With r2SCAN+U, we obtain for Mg₂VO₃ (magnesium vanadium oxide) (#164) an E(lowest collinear) − E(noncollinear) of 9.8 meV per magnetic atom, a non-collinear energy gain ΔE at fixed cell and atomic positions of 27.6 meV per magnetic atom, an E(lowest coplanar or collinear) − E(noncoplanar) of 0.0 meV per magnetic atom, a stabilization energy of the most stable spin configuration found, collinear or not, relative to the trial's own configuration of 9.8 meV per magnetic atom, an angle between the closest noncollinear magnetic moments of 120 deg and a net moment per magnetic atom from an unconstrained noncollinear calculation of 0.00 μB.
Calculations on AsSb₃Te₆ (#160) with the study of doping limits (r2SCAN+rVV10, against HSE06's band edges) yield an E_pin(p-type) − E_VBM of -0.29 eV and an n-type dopability limit below the conduction-band minimum (CBM) of 0.24 eV.
Calculations on NbTe₂ (niobium telluride) (#187) with rev-vdW-DF2 yield a cell volume per atom of 26.3 Å³ per atom. Experiment gives NbTe2 (C2/m) a volume of 26.20 Å³/atom (diffraction).
With r2SCAN+rVV10, we obtain for the (010) surface of Hf3AlO (Cmcm) a surface energy σ of 1.88 J/m2.
With r²SCAN, we obtain for beta-O₇Si₂Tm₂ a cell volume per atom of 12.6 Å³ per atom. In the lab, it shows a volume of 12.69 Å³/atom (293 K, diffraction).
With HSEsol, we obtain for Tl₂₄PbZn₇Cl₄₀ (thallium lead zinc chloride) (#119) a cell volume per atom of 27.8 Å³ per atom.
With HSEsol, we obtain for Mg₃Zn₁₂SnTe₁₆ (magnesium zinc tin telluride) (#119) a calculated energy gap including spin-orbit interaction of 0.70 eV, a ρ_calc of 5.26 g/cc and a formation energy with respect to competing phases of 52 meV per atom.
Calculations on Mg3ZnS4 (Pmn21) with r²SCAN yield a ρ_calc of 2.53 g/cc, a formation energy with respect to competing phases of 26 meV per atom and a cohesive energy per atom of 3.78 eV atom⁻¹.